Calculated properties

Compound	Space group	System	Theory	Result	lab value
AgRu₄MoNb₂	P4/mmm	-2% equibiaxial strain in (001)	r²SCAN	lattice constant a 4.285 Å; lattice constant c 6.665 Å; density 10.77 g/cm³; mean distance to the nearest neighbour 2.688 Å; shortest distance from Mo to its first shell of neighbours 2.661 Å; longest distance from Mo to its first shell of neighbours 2.661 Å	-
AlGeS3	P-31m	-	vdW-DF3-opt2	volume 20.2 Å³ per atom	-
AlGaTeSSe	Pc	+3.38% shear strain between [100] and [010]	r²SCAN	hole mass (harmonic mean over directions) 0.553 m_e; energy relative to the unstrained cell 2.671 meV/atom; shear stress 0.879 GPa	-
MnNaPO₅	P1̄	+4.5% shear deformation between [001] and [010]	r²SCAN	magnetic moment 0.00 μB per atom	-
Ga₂CuTe₄	I4̄2m	I4̄2m symmetry prior to optimization	GGA-PBEsol	bulk modulus 37 GPa	-
CdPb₄S₃Se₂	I4/mmm	-1.2% [001] uniaxial strain	GW (G0W0 from r2SCAN)	computed band gap 0.97 eV	-
Y₂NOCl	P3m1	-	GGA-PBEsol	elastic constant C33 108.5 GPa; elastic constant C44 35.54 GPa; Poisson's ratio (Hill average) 0.303; longitudinal speed of sound in a polycrystal 5.385 km/s; transverse speed of sound in a polycrystal 2.861 km/s; elastic Debye temperature 368.9 K	-
Sc₂YGe₄	Immm	-	rev-vdW-DF2	density of states within about 0.2 eV of the Fermi level 0.368 states/eV per atom	-
orthorhombic-I ZrO2	Pbca	+3% shear strain between [010] and [001]	GGA-PBEsol	computed smallest direct gap 3.836 eV	unstrained ZrO2 (monoclinic, P21/c): smallest direct gap 5.3 eV (electron energy loss spectroscopy)
Ga₃ZnCa	I4̄m2	-	r2SCAN+SOC	volume 19.1 Å³ per atom	-
CsAlTe2	C2/c	-	GGA-PBEsol	formation energy -0.80 eV per atom	-
Zn₂TlRbSb₂	P3̄m1	-	GGA-PBEsol	elastic constant C33 30.30 GPa; elastic constant C44 13.71 GPa; Poisson's ratio (Hill average) 0.261; longitudinal speed of sound in a polycrystal 2.979 km/s; transverse speed of sound in a polycrystal 1.694 km/s; elastic Debye temperature 179.9 K	-